Simulation summary

| Compound | Space group | System | Theory | Remark | Result | experiment |
|---|---|---|---|---|---|---|
| orthorhombic perovskite YGaO3 | - | (100) surface, 11.1 Å film | DFT-LDA | - | calculated smallest direct gap 2.706 eV | - |
| MgPbS2 | R-3m | (11-20) surface, 3.9 Å film | HSE06 hybrid DFT | - | calculated smallest direct gap 3.760 eV | - |
| aragonite CaCO3 | Pnma | - | HISS | - | calculated smallest direct gap 7.272 eV | - |
| AgF | P6_3/mmc | (10-10) surface, 5.3 Å film | HSE12 | doubtful: the cell's symmetry or starting geometry may have kept it from a lower structure | calculated smallest direct gap 1.960 eV | bulk AgF (Fm-3m): smallest direct gap 4.63 eV (single crystal, direct transition at zone centre) |
| Y2S3 | Pnma | - | r²SCAN+D3(BJ) | - | calculated smallest direct gap 0.938 eV | Y2S3 (monoclinic, P21/m): band gap 2.58 eV |
| ZrGe2O6 | P-31m | - | MS0 | - | calculated smallest direct gap 4.342 eV | - |
| CdZnS2 | Pmc21 | - | HISS | - | calculated smallest direct gap 3.098 eV | - |
| Gd2S3-type Y2O3 | Pnma | (001) surface, 6.4 Å film | GW (G0W0 from PBE) | - | calculated smallest direct gap 5.366 eV | bulk Y2O3 (Ia-3): band gap 5.6 eV (approximate value) |
| SnGe | P21 | (100) surface, 12.6 Å film, hydrogen-capped | HSE06 hybrid DFT | - | calculated smallest direct gap 1.085 eV; surface energy relative to the bulk and H2 molecules 0.439 J/m² | - |
| GaAlPAs | P3m1 | (11-20) surface, 5.9 Å film | evGW0@r²SCAN | - | calculated smallest direct gap 2.789 eV | - |
| SiP | R-3m | atomically thin sheet, 3 layers | HSE06+D3 | - | calculated smallest direct gap 2.737 eV | bulk SiP (Cmc21): band gap 1.71 eV |
| TiGeO4 | C2/m | (100) surface, 9.3 Å film | HSE06 hybrid DFT | - | calculated smallest direct gap 3.963 eV | - |
| BaSeS | Cmcm | atomically thin sheet, 3 layers | rev-vdW-DF2 | - | calculated smallest direct gap 1.008 eV | - |
| In2PAs | Cm | - | r²SCAN+D3(BJ)-ATM | - | calculated smallest direct gap 0.529 eV | - |
| LiAuC2 | P-6m2 | (11-20) surface, 16.9 Å film | HISS+SOC | - | calculated smallest direct gap 2.129 eV | - |
| Ba2AuSb | Fm-3m | (110) surface, 5.7 Å film | HSE06 hybrid DFT | - | calculated smallest direct gap 1.141 eV | - |